First-principles data

formula, symmetry, experimental value, theory, theoretical band gap [eV]
LiSrF3 (lithium strontium fluoride), "Pm-3m, no. 221", -, HSE, 9.51
Sb2AsS2, "C2/m, no. 12", -, optB86b-vdW, 0.00
Re3Ba5O15Br, "P63cm, no. 185", -, HSE, 4.08
KAlGe2O6, P-31m, -, HSE06+D3, 6.27
rubidium germanium chloride (RbGeCl3), "P-3m1, no. 164", "RbGeCl3 (P21/m): optical gap 3.9 eV (powder, UV-visible absorption edge)", HSE, 4.85
ScAl2Si (scandium aluminum silicide), "I4/mmm, no. 139", -, r²SCAN, 0.00
Cs3OI, "P63/mmc, no. 194", -, DD-r²SCANH with spin-orbit coupling, 4.21
LuAu2ScO4 (lutetium gold scandium oxide), "P2/m, no. 10", -, r²SCAN, 2.48